Computed values

AlGa3N2As2 in #160 was studied in r²SCAN, where its density equals 5.152 g/cm³, its mean distance to the nearest neighbour equals 2.076 Å, its lattice constant a equals 3.593 Å, its lattice constant c equals 35.80 Å and its mean distance from the N site to its 4 nearest neighbours equals 2.087 Å.
Within rev-vdW-DF2, CSe in Pnma is found to have a mean electron effective mass of 1.17 m_e.
BaSiF6 in #225 was studied in GGA-PBEsol, where its bulk modulus equals 49 GPa.
Within GGA-PBEsol, Ag3AsSe3 in #161 (ε_biax = -0.75% in the (0001) plane) is found to have a volume of 22.2 Å³/atom. When unstrained Ag3AsSe3 (R3c) is measured, the volume is 23.06 Å³/atom (diffraction).
TiCoGe in #186 was studied in HSE (remark: without LO-TO splitting), where its highest zone-center phonon frequency equals 287 cm-1.
Within MS2, HfZrSn2O8 in #6 is found to have a mean electron effective mass of 0.46 m_e.
MgAu2SnS4 in I-42m was studied in HSE, where its calculated band gap equals 0.60 eV.
Within GGA-PBEsol, CsVF6 in #216 is found to have a formation energy of -2.89 eV/atom.
Within r²SCAN, Sr6AgIn in #139 (under uniaxial strain of +0.75% in the [110] direction) is found to have a density of states within about 0.2 eV of the Fermi level of 0.958 states/eV per atom, an energy relative to the unstrained cell of 0.077 meV/atom and a uniaxial stress, positive in tension of 0.172 GPa.
Within TPSS, Ca3Mg6Sb2PAs3 in #157 is found to have a hole mass (harmonic mean over directions) of 0.265 m_e.
Within rev-vdW-DF2, Ti2Re2S7Te in #6 (lattice parameters set to W2Re2S7Te values) is found to have a density of states within about 0.4 eV of the Fermi level of 0.356 states/eV per atom.
Within GGA-PBEsol, Y4Ge3 in #220 (at 1.5 GPa) is found to have a volume of 23.4 Å³/atom.
Within HSE, Au3InSn3 in #148 is found to have a calculated band gap of 0.00 eV.
Within HSE, KBiSn2O6 in #146 (lattice parameters set to KBiTi2O6 values) is found to have an onset of strong absorption (10 per μm) of 5.069 eV, a reflectance at 589 nm of 11.48 %, a refractive index at 589 nm of 2.025, an extinction coefficient at 589 nm of 0.000, a refractive index at 193 nm of 2.419 and an extinction coefficient at 193 nm of 0.687.
HfSSe in C2/m (at 1.5 GPa) was studied in r²SCAN+D3(BJ), where its hole mass (harmonic mean over directions) equals 0.535 m_e.
WRu3IrSi5 in #99 was studied in vdW-DF-cx (remark: doubtful: it includes the strain energy of another functional's geometry), where its formation energy equals -0.43 eV/atom.